Calculated properties

As measured, bulk AlAu2 (phase not stated) has a band gap of 0 eV (metallic, no gap).
Task: estimate the PBE result for the (001) facet of MoSi2-type AlAu₂ (film thickness 17.5 Å).
Answer: calculated band gap Eg 0.00 eV

Task: estimate the PET-MAD-S 1.6 (machine-learned potential) result for cubic Tl₃SbS₄ in I4̄3m.
Answer: formation energy per atom -0.42 eV/atom

Q: What does LDA give for cubic Cs₂AgTiF₆ in Fm3̄m (remark: doubtful)?
A: The electronic density of states near the Fermi level (within about 0.4 eV) is 0.449 states/eV per atom and the near-EF spin polarization is 82.42 %.

Task: estimate the r²SCAN result for a thin film exposing the (100) face of AgCu₂Sn (around 9 Å in thickness, indices relative to the ordered structure's axes).
Answer: electronic density of states near the Fermi level (within about 0.2 eV) 0.289 states/eV per atom

Q: What does PBE give for the (100) surface of IrCoNiSi6 in I4mm (5.7 Å film)?
A: The electronic density of states near the Fermi level (within about 0.2 eV) is 0.377 states/eV per atom.

Q: What does PBEsol give for the (101) surface of SrFe2As2 in I4/mmm (11.1 Å film)?
A: The vacuum work function is 4.33 eV.

In experiments on ZrO2 (P21/c), the volume is 11.72 Å³/atom (diffraction).
Q: What does PBE give for monoclinic ZrO₂?
A: The mean atomic volume is 12.0 Å³ per atom.

Q: What does r²SCAN give for the (100) surface of ε-Ag3Sn in Pmmn (7.2 Å film)?
A: The electronic density of states near the Fermi level (within about 0.2 eV) is 0.284 states/eV per atom.

Task: estimate the rVV10 result for triclinic HfZrBr₃Cl₅ in P1 (remark: doubtful).
Answer: hole effective mass (harmonic mean over directions) 3.052 mₑ

Q: What does PBEsol give for a neutral Te vacancy (next to 3 Ti) in a sheet of TiZrPTe2 (35-atom cell)?
A: The thickness t measured between outermost atomic centres is 6.490 Å, the mean outward NN displacement Δr around the defect is 0.178 Å and the largest atomic shift in the host crystal is 0.193 Å.

Q: What does PBE give for the (100) facet of polar orthorhombic HfO₂ in Pca2₁ (film thickness 5.3 Å)?
A: The average distance from each atom to its closest neighbor is 2.000 Å, the slab thickness d between the centres of the outermost atoms is 4.547 Å and the shortest interatomic distance is 1.983 Å.

Task: estimate the r²SCAN+rVV10 result for Ag_{Cd} in rhombohedral CdSiN₂ in R3m (1 out of 7).
Answer: M_tot per cell 1.074 Bohr magnetons and max. atomic spin moment ms 0.181 Bohr magnetons

Task: estimate the PET-OMAD-S (machine-learned potential) result for zinc-blende GaBi in F-43m.
Answer: mean atomic volume 31.6 Å³ per atom

Q: What does r²SCAN give for V_{O}[0] in rutile-type OsO₂ (24-atom cell, O-rich growth conditions)?
A: The energy of formation is 4.69 eV.

Task: estimate the PBEsol result for the (100) facet of MnP-type PdSi (film thickness 11.1 Å).
Answer: vacuum work function 4.88 eV

Q: What does PBE give for Hf4C3N in Pm-3m?
A: The electronic density of states near the Fermi level (within about 0.4 eV) is 0.173 states/eV per atom.